HSE06 gives trigonal ScCu2InO4 (P-3m1) a computed lowest direct bandgap of 3.100 eV.
PBEsol predicts that triclinic TaVO5 (P-1) has a computed lowest direct bandgap of 1.854 eV.
HSE06 predicts that BeO (F-43m) (at 2 GPa) has a computed lowest direct bandgap of 9.647 eV. Measurements on BeO (wurtzite, P63mc) at ambient pressure find a band gap of 10.6 eV.
DD-r²SCANH predicts that Mg3BN3 (P4/mmm) has a computed lowest direct bandgap of 2.188 eV.
BLYP predicts that orthorhombic B5N3PAs (Imm2) ([001]–[100] shear strain: +2.25%) has a computed lowest direct bandgap of 0.650 eV.
HISS gives trigonal TiMoS2Te2 (P3m1) a computed lowest direct bandgap of 1.378 eV.
r²SCAN predicts that trigonal CsTiO6Cl (P312) ((0001) biaxial strain, ε = +1.2%) has a computed lowest direct bandgap of 1.778 eV.
DD-RSH-CAM gives tetragonal Cs2TeCl4I2 (I4/mmm) (P = 1.5 GPa) a computed lowest direct bandgap of 3.003 eV.
r²SCAN50 predicts that tetragonal Ti4Pt4PbSi3 (I-42m) (lattice parameters set to Ti4Pt4GeSi3 values) has a computed lowest direct bandgap of 3.473 eV.
AM05 gives B2Al3P2As3 (R3m) a computed lowest direct bandgap of 0.528 eV.
LDA predicts that PtSe2 (R-3m) (remark: doubtful: the gap is so narrow that the bands may be crossed or inverted) has a computed lowest direct bandgap of 0.471 eV.
HSE06 predicts that monoclinic Cu2MgSiO4 (C2/m) has a computed lowest direct bandgap of 3.153 eV.
SCAN predicts that monoclinic Al2NP (Cm) (uniaxial strain ε = -3% along [100]) has a computed lowest direct bandgap of 0.586 eV.
HSE06+D3 predicts that rhombohedral fluorine (F) (R-3m) (P = 1.5 GPa) has a computed lowest direct bandgap of 5.819 eV.
GW (G0W0@HSE06) predicts that monoclinic Li5CuO4 (C2/m) has a computed lowest direct bandgap of 4.594 eV.
M06-SX predicts that hexagonal ordered Si0.5Ge0.5 (P-6m2) (P = 1.5 GPa) has a computed lowest direct bandgap of 1.268 eV.
ωB97X gives monoclinic HgGa2S2Se2 (C2) ([100]–[010] shear strain: +1.5%) a computed lowest direct bandgap of 6.411 eV.
r²SCAN predicts that tetragonal zinc telluride (ZnTe) (P4_2/mnm) has a computed lowest direct bandgap of 1.902 eV. Experimentally, ZnTe (cubic, F-43m) has a band gap of 2.25 eV (300 K).
PBEsol predicts that KSnH (Ama2) (-2% biaxial strain in the (001) plane) has a computed lowest direct bandgap of 0.260 eV.
PBEsol+D3(BJ) gives Cd7S6Se (R3m) a computed lowest direct bandgap of 0.738 eV.
DD-PBE0 predicts that NaSbTi2O6 (C2/m) has a computed lowest direct bandgap of 3.582 eV.
TPSS predicts that rhombohedral ordered Cd0.75Hg0.25Se (R3m) has a computed lowest direct bandgap of 0.194 eV.
DD-RSH-CAM gives tetragonal HfTa2WO10 (P4mm) ([110]–[001] shear strain: +3.6%) a computed lowest direct bandgap of 4.542 eV.
HSE06 gives InBiO4 (P2/c) (on the lattice of YBiO4) a computed lowest direct bandgap of 0.805 eV.